Within PBE, rock-salt LaP (Fm-3m) (-2.4% biaxial strain in the (001) plane) (remark: without LO-TO splitting) is found to have a highest optical phonon frequency at Γ of 199 cm-1.
PdNiZn2 (Pmmm) (+1.2% shear strain between [100] and [001]) was studied in PBE (remark: without LO-TO splitting), where its highest optical phonon frequency at Γ equals 221 cm-1.
PbHgSeTe (R3m) was studied in PBEsol (remark: without LO-TO splitting), where its highest optical phonon frequency at Γ equals 149 cm-1.
Within RPBE, half-Heusler LuPtBi (F4̄3m) (remark: without LO-TO splitting) is found to have a highest optical phonon frequency at Γ of 116 cm-1.
Mg2CdHg3O6 (P3m1) was studied in PET-OMat-S (machine-learned potential) (remark: without LO-TO splitting), where its highest optical phonon frequency at Γ equals 448 cm-1.
K₃As₅O₉ (P31m) was studied in MACE-MPA-0 (machine-learned potential) (remark: without LO-TO splitting), where its highest optical phonon frequency at Γ equals 819 cm-1.
Within PBE, LaIn₃ intermetallic (Pm3̄m) (remark: without LO-TO splitting) is found to have a highest optical phonon frequency at Γ of 138 cm-1.
MgHgZn₂Te₄ (magnesium mercury zinc telluride) (P4̄m2) was studied in r2SCAN (remark: without LO-TO splitting), where its highest optical phonon frequency at Γ equals 283 cm-1.
Within GFN1-xTB (tight binding), Sn3Ge (P-4m2) (-2.4% biaxial strain in the (001) plane) (remark: without LO-TO splitting) is found to have a highest optical phonon frequency at Γ of 229 cm-1.
Within SevenNet-0 (machine-learned potential), Pb₂TiHfO₆ (lead titanium hafnium oxide) (P4/mmm) (remark: without LO-TO splitting) is found to have a highest optical phonon frequency at Γ of 774 cm-1.
Within PET-MAD-S 1.6 (machine-learned potential), columbite titanium dioxide (uniaxial strain ∥ [001]: -0.5%) (remark: without LO-TO splitting) is found to have a highest optical phonon frequency at Γ of 799 cm-1. As measured, unstrained TiO2 (rutile, P42/mnm) has a highest zone-centre phonon of 826 cm⁻¹ (single crystal, B2g mode).
Within PBEsol, Al₃PAs₂ (P3m1) (remark: without LO-TO splitting) is found to have a highest optical phonon frequency at Γ of 426 cm-1.
Within PBE, bismuth selenochloride (BiSeCl) (Pnma) (pressure: 1.5 GPa) (remark: without LO-TO splitting) is found to have a highest optical phonon frequency at Γ of 231 cm-1.
ordered MoSe₀.₂₅S₁.₇₅ (Cm) was studied in MACE-MPA-0+D3(BJ) (machine-learned potential) (remark: without LO-TO splitting), where its highest optical phonon frequency at Γ equals 484 cm-1.
Within PET-MAD-S 1.6 (machine-learned potential), ordered Mg₀.₅Zn₀.₅F₂ (Cmmm) (uniaxial strain ∥ [010]: -1.6%) (remark: without LO-TO splitting) is found to have a highest optical phonon frequency at Γ of 533 cm-1.
LiAgO (lithium silver oxide) (P4̄2m) was studied in SevenNet-0 (machine-learned potential) (remark: without LO-TO splitting), where its highest optical phonon frequency at Γ equals 712 cm-1.
Within PBEsol, dicobalt phosphide (Co₂P) (Fm3̄m) (+1.5% biaxial strain parallel to (001)) (remark: without LO-TO splitting) is found to have a highest optical phonon frequency at Γ of 402 cm-1.
Within PET-OMat-S (machine-learned potential), fluorite-type PtIn₂ (-2% biaxial strain parallel to (001)) (remark: without LO-TO splitting) is found to have a highest optical phonon frequency at Γ of 138 cm-1.
ordered AlP₀.₅Sb₀.₅ (R3m) was studied in PET-MAD-S 1.6 (machine-learned potential) (remark: without LO-TO splitting), where its highest optical phonon frequency at Γ equals 411 cm-1.
Li5Sb (R32) was studied in PET-MAD-S 1.6 (machine-learned potential) (remark: without LO-TO splitting), where its highest optical phonon frequency at Γ equals 379 cm-1.
Within Stillinger-Weber (force field), Zn₃SeTe₂ (Imm2) (remark: without LO-TO splitting) is found to have a highest optical phonon frequency at Γ of 311 cm-1.
cubic strontium titanate (Pm3̄m) (+0.8% biaxial strain parallel to (110)) was studied in rigid-ion Morse (force field) (remark: without LO-TO splitting), where its highest optical phonon frequency at Γ equals 688 cm-1. As measured, unstrained SrTiO3 (cubic perovskite, Pm-3m) has a highest zone-centre phonon of 544 cm⁻¹ (single crystal, 300 K, infrared ellipsometry).
Within EAM (force field), AgCuAl₂ intermetallic (P2/m) (remark: doubtful: it relaxed to a cell whose proportions differ from the given one's by over 8%; without LO-TO splitting) is found to have a highest optical phonon frequency at Γ of 314 cm-1.
Zr3Si3N8 (C2) was studied in MACE-MPA-0 (machine-learned potential) (remark: without LO-TO splitting), where its highest optical phonon frequency at Γ equals 761 cm-1.